DFT results

formula & symmetry & functional & static permittivity & expt. \\
\hline
BeN$_3$Br & P2$_1$/c, No. 14 & DFT-r2SCAN & 4.8 & - \\
AgLaPbCl$_6$ & P3, No. 143 & r²SCAN+rVV10 & 17.6 & - \\
PbBi$_2$O$_6$Te & Cmc2$_1$, No. 36 & DFT-r2SCAN & 37.8 & - \\
barium metavanadate & C2/m, No. 12 & r²SCAN+rVV10 & 28.4 & BaV2O6 (C222): static permittivity 11.78 (polycrystal, microwave Hakki-Coleman resonator) \\
BaGa2GeS6 & P1 & r²SCAN+rVV10 & 12.2 & - \\
AuLiAs$_2$I$_8$ & C2, No. 5 & DFT-r2SCAN & 13.1 & - \\
GaAuZr & F$\bar{4}$3m, No. 216 & DFT-r2SCAN & 22.2 & - \\
V$_2$BaK$_4$S$_8$ & Ibam, No. 72 & r²SCAN+rVV10 & 8.9 & - \\
Ac$_2$NaCsO$_4$ & P3m1, No. 156 & DFT-r2SCAN & 20.3 & - \\
LiF & R3m & DFT-r2SCAN & 4.2 & LiF (Fm-3m): static permittivity 9.2 (bulk value) \\
GaNdBaO$_4$ & P2$_1$2$_1$2$_1$, No. 19 & DFT-r2SCAN & 18.3 & - \\
Be$_2$LiF$_5$ & P2$_1$, No. 4 & r²SCAN+rVV10 & 4.3 & - \\
beryllium titanate & R3c, No. 161 & DFT-r2SCAN & 91.2 & - \\
CuYS$_2$ & Pnma, No. 62 & r²SCAN+rVV10 & 14.1 & - \\
α-niobium dioxide & I4$_1$/a, No. 88 & DFT-r2SCAN & 30.9 & static permittivity 17.5 (low-temperature tetragonal, along c, 298 K, IR reflectance oscillator fit) \\
K4HgAs2 & R-3m & r²SCAN+rVV10 & 7.7 & - \\